Relaxed structures from a DFT study of Cd on Ge's site in Ge (Fd-3m)

They can include metastable forms and reference structures, such as a clean host or a free molecule. Learned potentials proposed many of the starting structures, and made any amorphous part.

A periodic cell (CdGe53, net moment 2 μB), relaxed in HSE06:
54
Lattice="8.5147 -8.5147 0 8.5147 0 8.5147 0 -8.5147 8.5147" pbc="T T T"
Ge 4.968 -3.546 2.137
Ge 7.71 -6.307 2.21
Ge 2.21 -0.803 2.21
Ge 9.217 -10.661 3.554
Ge 6.367 -7.81 3.554
Ge 3.544 -4.97 3.551
Ge 7.808 -9.22 4.952
Ge 4.961 -6.39 4.966
Ge 10.642 -6.389 4.952
Ge 2.125 -3.556 4.968
Ge 7.805 -3.54 4.969
Ge 4.972 -0.708 4.968
Ge 9.253 -13.482 6.392
Ge 6.39 -10.64 6.378
Ge 12.063 -10.645 6.381
Ge 3.55 -7.773 6.391
Ge 9.225 -7.804 6.381
Ge 6.384 -4.967 6.381
Ge 7.82 -12.057 7.786
Ge 4.974 -9.21 7.784
Ge 10.644 -9.223 7.793
Ge 7.805 -6.385 7.793
Ge 13.473 -6.391 7.79
Ge 2.183 -6.337 7.794
Ge 4.965 -3.55 7.797
Ge 10.638 -3.555 7.791
Ge 7.729 -0.781 7.782
Cd 9.225 -16.319 9.221
Ge 6.371 -13.462 9.196
Ge 12.077 -13.467 9.197
Ge 3.569 -10.656 9.195
Ge 14.878 -10.665 9.209
Ge 9.227 -10.64 9.225
Ge 6.389 -7.803 9.225
Ge 12.06 -7.805 9.225
Ge 9.223 -4.969 9.225
Ge 10.657 -12.058 10.623
Ge 7.813 -9.216 10.636
Ge 13.479 -9.23 10.628
Ge 4.971 -6.373 10.623
Ge 10.64 -6.388 10.637
Ge 7.798 -3.55 10.628
Ge 12.08 -16.309 12.059
Ge 9.237 -13.465 12.059
Ge 14.907 -13.487 12.066
Ge 6.394 -10.634 12.062
Ge 12.058 -10.636 12.066
Ge 9.226 -7.802 12.073
Ge 13.485 -12.059 13.466
Ge 10.65 -9.211 13.49
Ge 7.816 -6.382 13.491
Ge 14.902 -16.327 14.9
Ge 12.063 -13.48 14.887
Ge 9.221 -10.639 14.901

A periodic cell (CdGe53), relaxed in HSE06:
54
Lattice="8.5147 -8.5147 0 8.5147 0 8.5147 0 -8.5147 8.5147" pbc="T T T"
Ge 4.966 -3.549 2.127
Ge 7.75 -6.331 2.28
Ge 2.187 -0.758 2.279
Ge 3.541 -4.972 3.529
Ge 9.212 -10.668 3.562
Ge 6.356 -7.816 3.564
Ge 7.799 -9.23 4.972
Ge 4.952 -6.384 4.968
Ge 10.653 -6.377 4.974
Ge 2.129 -3.564 4.967
Ge 7.8 -3.53 4.969
Ge 4.983 -0.716 4.968
Ge 9.263 -13.485 6.375
Ge 12.069 -10.653 6.374
Ge 6.38 -10.65 6.39
Ge 3.546 -7.765 6.372
Ge 9.225 -7.804 6.377
Ge 6.377 -4.959 6.374
Ge 7.834 -12.064 7.788
Ge 4.967 -9.197 7.786
Ge 10.648 -9.226 7.789
Ge 2.152 -6.37 7.797
Ge 7.803 -6.381 7.79
Ge 13.484 -6.41 7.787
Ge 4.966 -3.549 7.816
Ge 10.618 -3.542 7.79
Ge 7.779 -0.726 7.792
Cd 9.223 -16.321 9.225
Ge 6.417 -13.51 9.179
Ge 12.067 -13.479 9.174
Ge 3.521 -10.611 9.18
Ge 9.232 -10.64 9.221
Ge 14.897 -10.645 9.172
Ge 6.389 -7.798 9.221
Ge 12.061 -7.81 9.222
Ge 9.219 -4.967 9.222
Ge 10.658 -12.068 10.619
Ge 7.817 -9.212 10.631
Ge 13.489 -9.236 10.621
Ge 4.963 -6.372 10.621
Ge 10.635 -6.394 10.632
Ge 7.793 -3.538 10.62
Ge 6.394 -10.637 12.038
Ge 12.098 -16.307 12.081
Ge 9.24 -13.451 12.079
Ge 14.905 -13.482 12.055
Ge 12.061 -10.64 12.055
Ge 9.226 -7.803 12.074
Ge 13.484 -12.06 13.467
Ge 10.646 -9.224 13.492
Ge 7.804 -6.383 13.492
Ge 14.899 -16.357 14.882
Ge 12.071 -13.47 14.903
Ge 9.188 -10.641 14.885

A periodic cell (CdGe53, charge -1, net moment 1 μB), relaxed in DD-RSH-CAM:
54
Lattice="8.5147 -8.5147 0 8.5147 0 8.5147 0 -8.5147 8.5147" pbc="T T T"
Ge 4.971 -3.543 2.113
Ge 7.765 -6.332 2.207
Ge 2.183 -0.745 2.205
Ge 9.239 -10.649 3.549
Ge 6.378 -7.789 3.549
Ge 3.551 -4.963 3.544
Ge 7.809 -9.22 4.946
Ge 4.963 -6.395 4.959
Ge 10.652 -6.377 4.953
Ge 2.119 -3.551 4.959
Ge 7.821 -3.534 4.961
Ge 4.98 -0.693 4.96
Ge 9.267 -13.481 6.375
Ge 12.08 -10.653 6.372
Ge 6.39 -10.638 6.377
Ge 3.548 -7.762 6.375
Ge 9.229 -7.8 6.377
Ge 6.375 -4.949 6.372
Ge 7.824 -12.067 7.778
Ge 4.963 -9.206 7.778
Ge 10.655 -9.227 7.784
Ge 2.145 -6.373 7.778
Ge 7.802 -6.374 7.784
Ge 13.497 -6.393 7.78
Ge 4.97 -3.543 7.821
Ge 10.636 -3.531 7.781
Ge 7.801 -0.709 7.778
Cd 9.23 -16.312 9.239
Ge 6.398 -13.482 9.209
Ge 12.06 -13.485 9.167
Ge 3.547 -10.629 9.21
Ge 9.232 -10.643 9.218
Ge 14.915 -10.628 9.164
Ge 6.386 -7.798 9.218
Ge 12.072 -7.803 9.216
Ge 9.225 -4.956 9.217
Ge 10.658 -12.075 10.617
Ge 7.813 -9.217 10.63
Ge 13.507 -9.225 10.614
Ge 4.954 -6.373 10.617
Ge 10.644 -6.384 10.628
Ge 7.802 -3.521 10.615
Ge 14.913 -13.48 12.04
Ge 12.064 -10.63 12.04
Ge 12.084 -16.321 12.069
Ge 9.224 -13.46 12.069
Ge 6.391 -10.638 12.058
Ge 9.229 -7.8 12.069
Ge 13.488 -12.056 13.452
Ge 10.653 -9.223 13.484
Ge 7.806 -6.376 13.484
Ge 14.909 -16.35 14.888
Ge 12.072 -13.472 14.894
Ge 9.193 -10.634 14.89

A periodic cell (CdGe53, charge -2), relaxed in DD-RSH-CAM:
54
Lattice="8.5147 -8.5147 0 8.5147 0 8.5147 0 -8.5147 8.5147" pbc="T T T"
Ge 7.772 -6.347 2.129
Ge 4.968 -3.548 2.127
Ge 2.168 -0.746 2.128
Ge 9.271 -10.64 3.546
Ge 6.391 -7.758 3.544
Ge 3.55 -4.965 3.57
Ge 7.813 -9.216 4.925
Ge 10.639 -6.39 4.927
Ge 4.96 -6.409 4.97
Ge 2.108 -3.553 4.971
Ge 7.823 -3.541 4.972
Ge 4.973 -0.689 4.97
Ge 9.26 -13.479 6.392
Ge 12.071 -10.651 6.389
Ge 6.397 -10.633 6.373
Ge 3.549 -7.77 6.394
Ge 9.225 -7.802 6.376
Ge 6.373 -4.957 6.389
Ge 7.8 -12.074 7.792
Ge 4.955 -9.23 7.793
Ge 10.645 -9.223 7.797
Ge 2.131 -6.382 7.783
Ge 7.802 -6.384 7.797
Ge 13.496 -6.38 7.794
Ge 4.964 -3.547 7.831
Ge 10.651 -3.536 7.792
Ge 7.803 -0.713 7.778
Ge 12.051 -13.493 9.182
Ge 9.223 -10.651 9.226
Ge 14.914 -10.63 9.178
Ge 6.377 -7.807 9.226
Ge 12.071 -7.799 9.227
Ge 9.227 -4.957 9.225
Cd 9.225 -16.32 9.252
Ge 6.371 -13.464 9.259
Ge 3.568 -10.662 9.258
Ge 10.641 -12.087 10.634
Ge 7.804 -9.226 10.642
Ge 13.511 -9.218 10.63
Ge 4.941 -6.389 10.634
Ge 10.644 -6.382 10.643
Ge 7.81 -3.52 10.632
Ge 14.906 -13.483 12.045
Ge 12.063 -10.636 12.044
Ge 12.061 -16.364 12.063
Ge 9.18 -13.479 12.065
Ge 6.386 -10.643 12.083
Ge 9.225 -7.805 12.078
Ge 13.483 -12.061 13.461
Ge 10.651 -9.229 13.491
Ge 7.8 -6.379 13.491
Ge 14.9 -16.352 14.907
Ge 12.057 -13.489 14.889
Ge 9.193 -10.645 14.905

A periodic cell (CdGe53, net moment 2 μB), relaxed in DD-RSH-CAM:
54
Lattice="8.5147 -8.5147 0 8.5147 0 8.5147 0 -8.5147 8.5147" pbc="T T T"
Ge 4.968 -3.546 2.137
Ge 7.71 -6.304 2.209
Ge 2.212 -0.803 2.209
Ge 9.218 -10.661 3.552
Ge 6.368 -7.81 3.552
Ge 3.544 -4.97 3.551
Ge 7.809 -9.22 4.951
Ge 4.96 -6.392 4.966
Ge 10.641 -6.389 4.951
Ge 2.124 -3.557 4.969
Ge 7.807 -3.539 4.969
Ge 4.973 -0.706 4.968
Ge 9.252 -13.483 6.393
Ge 6.39 -10.64 6.377
Ge 12.063 -10.644 6.38
Ge 3.549 -7.773 6.391
Ge 9.225 -7.804 6.38
Ge 6.384 -4.967 6.38
Ge 7.819 -12.057 7.786
Ge 4.974 -9.21 7.784
Ge 10.644 -9.223 7.793
Ge 7.805 -6.385 7.793
Ge 13.473 -6.391 7.79
Ge 2.181 -6.338 7.794
Ge 4.964 -3.551 7.797
Ge 10.638 -3.554 7.791
Ge 7.729 -0.78 7.781
Cd 9.223 -16.321 9.228
Ge 6.37 -13.461 9.196
Ge 12.076 -13.468 9.198
Ge 3.57 -10.657 9.195
Ge 14.878 -10.665 9.209
Ge 9.227 -10.64 9.225
Ge 6.389 -7.803 9.224
Ge 12.06 -7.805 9.224
Ge 9.223 -4.968 9.224
Ge 10.657 -12.058 10.624
Ge 7.813 -9.216 10.636
Ge 13.48 -9.23 10.628
Ge 4.97 -6.373 10.623
Ge 10.64 -6.388 10.637
Ge 7.798 -3.55 10.629
Ge 12.08 -16.31 12.058
Ge 9.237 -13.465 12.058
Ge 14.907 -13.487 12.066
Ge 6.394 -10.634 12.062
Ge 12.058 -10.635 12.066
Ge 9.226 -7.802 12.073
Ge 13.485 -12.059 13.466
Ge 10.65 -9.211 13.491
Ge 7.815 -6.382 13.491
Ge 14.903 -16.327 14.9
Ge 12.063 -13.48 14.886
Ge 9.221 -10.638 14.901

A periodic cell (CdGe53), relaxed in DD-RSH-CAM:
54
Lattice="8.5147 -8.5147 0 8.5147 0 8.5147 0 -8.5147 8.5147" pbc="T T T"
Ge 4.966 -3.549 2.123
Ge 7.742 -6.322 2.278
Ge 2.195 -0.767 2.277
Ge 3.542 -4.971 3.527
Ge 9.212 -10.67 3.561
Ge 6.355 -7.815 3.562
Ge 7.8 -9.229 4.969
Ge 4.95 -6.385 4.968
Ge 10.652 -6.378 4.971
Ge 2.128 -3.565 4.968
Ge 7.802 -3.529 4.969
Ge 4.984 -0.715 4.968
Ge 9.263 -13.486 6.377
Ge 12.07 -10.654 6.372
Ge 6.382 -10.648 6.387
Ge 3.545 -7.765 6.374
Ge 9.225 -7.804 6.375
Ge 6.377 -4.958 6.372
Ge 7.833 -12.063 7.787
Ge 4.968 -9.197 7.786
Ge 10.648 -9.226 7.789
Ge 2.146 -6.376 7.801
Ge 7.803 -6.381 7.789
Ge 13.484 -6.409 7.787
Ge 4.966 -3.549 7.817
Ge 10.619 -3.543 7.789
Ge 7.784 -0.722 7.796
Cd 9.222 -16.323 9.247
Ge 6.413 -13.506 9.178
Ge 12.064 -13.481 9.172
Ge 3.525 -10.614 9.179
Ge 9.232 -10.639 9.221
Ge 14.898 -10.644 9.17
Ge 6.39 -7.797 9.22
Ge 12.062 -7.81 9.221
Ge 9.219 -4.967 9.221
Ge 10.659 -12.067 10.619
Ge 7.818 -9.212 10.632
Ge 13.489 -9.237 10.62
Ge 4.963 -6.371 10.62
Ge 10.634 -6.394 10.632
Ge 7.792 -3.538 10.619
Ge 6.393 -10.638 12.036
Ge 12.098 -16.307 12.079
Ge 14.905 -13.482 12.054
Ge 9.24 -13.45 12.077
Ge 12.061 -10.639 12.054
Ge 9.226 -7.803 12.075
Ge 13.484 -12.06 13.468
Ge 10.647 -9.225 13.494
Ge 7.804 -6.383 13.494
Ge 14.9 -16.358 14.883
Ge 12.07 -13.472 14.902
Ge 9.188 -10.64 14.886
